First-principles data

formula; space group; method; result; expt.
Ru₂Al₃; I4/mmm; r2SCAN; "resistivity from phonons at 300 K (in the basal plane) 6.404 μΩ cm; resistivity from phonons at 300 K (along c) 21.68 μΩ cm; electron-phonon coupling constant λ 0.166; electrons' mean free path at 300 K 22.34 nm"; -
NaIO₃; P6₃; r2SCAN; calculated band gap 4.50 eV; -
MoTe₂; P6₃mc; r2SCAN+rVV10; "mean lattice thermal conductivity at 300 K 17.07 W/(m K); lattice thermal conductivity across the c axis at 300 K 25.11 W/(m K); mean lattice thermal conductivity at 300 K with a single isotope of each element 18.26 W/(m K)"; MoTe2 (P63/mmc): thermal conductivity = 19 W/(m K) (single crystal, in the basal plane, 300 K, beam-offset TDTR)
Pb2CdS3; Immm; PBEsol; "hole mass (harmonic mean over directions) 0.239 m_e; shear modulus (Hill average) 27.24 GPa; Young's modulus (Hill average) 71.72 GPa; Poisson's ratio (Hill average) 0.316; longitudinal speed of sound in a polycrystal 3.732 km/s"; -